DFT results

Task: estimate the hybrid DFT (HSE06) result for NbBiO4 (space group #15).
Answer: theoretical energy gap 3.8 eV
As measured, NbBiO4 (phase not stated) has a band gap of 2.6 eV.

Task: estimate the hybrid DFT (HSE06) result for Ge(NH2)2 (space group P21).
Answer: theoretical energy gap 3.7 eV

Task: estimate the DFT (r2SCAN) result for Na3PS4 (space group #217).
Answer: theoretical energy gap 2.7 eV
In experiments on Na3PS4 (P-421c), the band gap is 4.05 eV (powder, UV-vis diffuse reflectance).

Q: What does G0W0 with spin-orbit coupling give for Tl2Pb2O3 (space group I213)?
A: The theoretical energy gap is 3.4 eV.